Computed values

YAuGa in C2/m by DFT (PBEsol) → calculated band gap 0.00 eV
montroydite (mercuric oxide) in Pnma, #62 by v2-sregTM → calculated band gap 1.46 eV; vs expt.: band gap = 2.19 eV (powder, photoconductivity)
Sc4Co2NiZn in R-3m, #166 by optB88-vdW+SOC → calculated band gap 0.00 eV
C54 titanium disilicide in Fddd, #70, shear strain of +2.25% between the [100] and [001] directions by HSE06 hybrid DFT → calculated band gap 0.00 eV; vs expt.: unstrained TiSi2 (Fddd): band gap = 0 eV (a metal, no gap)